B2NAs (P3m1), on the lattice of B2NP by DFT-PBEsol (remark: doubtful) -> mean density of states in a window of roughly ±0.2 eV centred on EF 0.077 states/eV per atom
SbNbSe4 (P-6m2) by DFT (LDA) -> mean density of states in a window of roughly ±0.2 eV centred on EF 0.715 states/eV per atom
Mo2Ru3Co (Cm), +2.4% uniaxial strain along [010] by DFT-PBE -> mean density of states in a window of roughly ±0.2 eV centred on EF 1.068 states/eV per atom, ΔE vs. the undeformed cell 7.289 meV/atom, uniaxial stress σ (positive in tension) 6.729 GPa
CaCu5-type Co5La, biaxially strained by -2% in the (0001) plane by DFT (LDA) -> mean density of states in a window of roughly ±0.2 eV centred on EF 1.691 states/eV per atom, DOS spin polarization near EF -75.28 %, largest on-site spin moment 1.420 Bohr magnetons [measured: unstrained Co5La (P6/mmm): ordered moment 1.76 μB (for Co, 293 K, time-of-flight neutron powder diffraction)]
CoMoSi (F-43m), biaxially strained by -3% in the (001) plane by DFT-PBE -> mean density of states in a window of roughly ±0.2 eV centred on EF 1.529 states/eV per atom, mean Fermi speed 1.792 10⁵ m/s, largest on-site spin moment 0.000 Bohr magnetons, ΔE vs. the undeformed cell 26.08 meV/atom, mean in-plane stress (negative in compression) -10.02 GPa, DOS spin polarization near EF 45.50 %
magnesium plumbide (Fm-3m) by WC+SOC -> mean density of states in a window of roughly ±0.2 eV centred on EF 0.148 states/eV per atom
Bi2Mo3Zr3 (R32) by DFT-r2SCAN (remark: doubtful) -> mean density of states in a window of roughly ±0.2 eV centred on EF 0.518 states/eV per atom
PdZrSe4 (P2/m) by r2SCAN+rVV10 -> mean density of states in a window of roughly ±0.2 eV centred on EF 0.222 states/eV per atom
Ru4NbMoTi2 (Pmmm), biaxially strained by -3.6% in the (100) plane by WC -> mean density of states in a window of roughly ±0.2 eV centred on EF 0.924 states/eV per atom
WTaIrPt (Pmm2), at 4 GPa by DFT-r2SCAN -> mean density of states in a window of roughly ±0.2 eV centred on EF 0.631 states/eV per atom, mean Fermi speed 4.395 10⁵ m/s
Mo2WTa (Cmm2) by DFT-r2SCAN -> mean density of states in a window of roughly ±0.2 eV centred on EF 0.403 states/eV per atom, mean Fermi speed 7.340 10⁵ m/s
CuRhLa2Sb4 (P-4m2) by DFT-PBEsol -> mean density of states in a window of roughly ±0.2 eV centred on EF 0.597 states/eV per atom